Calculated properties

At the PBEsol level, Fe4CaSb12 [#204] shows a heat of formation of -0.2 eV per atom.

Measurements on Co2FeSi (Fm-3m) find a formation enthalpy of -154 kJ/mol, or -0.398 eV/atom (powder, 298 K, high-temperature direct synthesis calorimetry). At the r2SCAN+D4 level, Co2FeSi [Fm-3m] shows a heat of formation of -0.4 eV per atom.

As measured, AlPt (P213) has a formation enthalpy of -47.95 kcal/mol, or -1.04 eV/atom (298 K). At the revTPSS level, B20 AlPt [#198] shows a heat of formation of -1.0 eV per atom.

At the r2SCAN+D3 level, VAu2 [Cmcm] shows a heat of formation of -0.2 eV per atom.

As measured, EuTe (Fm-3m) has a formation enthalpy of -389.9 kJ/mol, or -2.021 eV/atom (rock-salt, 298 K). According to PBE0, rock-salt EuTe [#225] has a heat of formation of -2.0 eV per atom.

According to LDA, CdTl4I6 [#128] has a heat of formation of -0.6 eV per atom.

In the lab, K2S (Fm-3m) shows a formation enthalpy of -380.6 kJ/mol, or -1.315 eV/atom (powder, 298.15 K, National Bureau of Standards selected value from evaluated thermochemical measurements). According to LAK, K2S [#225] has a heat of formation of -1.3 eV per atom.

According to r2SCAN0, Ga4Pb4GeS12 [#114] has a heat of formation of -0.8 eV per atom.

In experiments on KO2 (I4/mmm), the formation enthalpy is -284.9 kJ/mol (298.15 K). At the MACE-MPA-0 (a learned potential that was trained on PBE), at its own relaxed structure and not DFT's level, CaC2-type KO2 shows a heat of formation of -0.8 eV per atom.

Experiment gives ZnBr2 (I41/acd) a formation enthalpy of -77 kcal/mol, or -1.11 eV/atom (298 K). According to PBE, ZnBr2 [#142] (remark: it relaxed far from the starting structure) has a heat of formation of -0.9 eV per atom.

When GeP (C2/m) is measured, the formation enthalpy is -21 kJ/mol (298.15 K). According to SCAN, monoclinic GeP [#12] has a heat of formation of 0.0 eV per atom.

Experimentally, TiSi (Pnma) has a formation enthalpy of -0.741 eV/atom (mass spectrometry). According to PBEsol, FeB-type TiSi has a heat of formation of -0.8 eV per atom.

At the HSEsol level, ZrSe3 [#11] shows a heat of formation of -1.3 eV per atom.

According to optB86b-vdW, Cu2Sc [#139] has a heat of formation of -0.3 eV per atom.

At the r2SCAN+D4 level, Ru2CeSi2 [#139] shows a heat of formation of -1.0 eV per atom.

In experiments on ZnSe (F-43m), the formation enthalpy is -163.2 kJ/mol (zincblende, 300 K). At the r2SCAN+D3 level, zinc-blende ZnSe [F-43m] shows a heat of formation of -0.8 eV per atom.

At the revTPSS level, L21 AlHfPd2 shows a heat of formation of -0.8 eV per atom.

According to revTPSS, zircon-type VTbO4 has a heat of formation of -3.0 eV per atom.

Measurements on CdSiP2 (I-42d) find a formation enthalpy of -108.8 kJ/mol, or -0.2819 eV/atom. According to r2SCAN+D4, CdSiP2 [#122] has a heat of formation of -0.3 eV per atom.

At the HSE06+D3 level, Sr2V3O18Se5 [#62] shows a heat of formation of -1.8 eV per atom.

According to r2SCAN+D4, hexagonal ReB2 [P63/mmc] has a heat of formation of -0.5 eV per atom.

When ScB2 (P6/mmm) is measured, the formation enthalpy is -307 kJ/mol, or -1.061 eV/atom (AlB2 type, solution calorimetry). According to revTPSS, AlB2-type ScB2 [#191] has a heat of formation of -0.9 eV per atom.

At the HSE06+D3 level, C14 Al2Hf shows a heat of formation of -0.5 eV per atom.

At the optB88-vdW level, diaoyudaoite (Al11NaO17) shows a heat of formation of -3.3 eV per atom.